MoSSe (space group P3m1); PBE+D3(BJ); volume: 18.4 Å³ per atom
MnGa4 (space group Im-3m); PET-OMat-S (machine-learned potential); volume: 17.7 Å³ per atom
B3N2P (space group P3m1); DFT (r2SCAN); volume: 7.7 Å³ per atom
CoMn (space group Pm-3m); DFT (PBE); volume: 11.6 Å³ per atom
Li4AsH (space group I41/a), under uniaxial strain of -1.5% in the [001] direction; PET-MAD-S 1.6+D3(BJ) (machine-learned potential); volume: 14.6 Å³ per atom
Sr2MnReO6 (space group Fm-3m); DFT (PBEsol) (remark: doubtful); volume: 11.8 Å³ per atom
SiO2 (space group C2/c); rigid-ion Morse (force field) (remark: doubtful: it relaxed to a cell whose proportions differ from the given one's by over 8%); volume: 13.3 Å³ per atom [experimental value: volume 17.22 Å³/atom (diffraction)]
In3NPAs (space group Cm), +0.8% uniaxial strain along [001]; DFT (PBE); volume: 23.4 Å³ per atom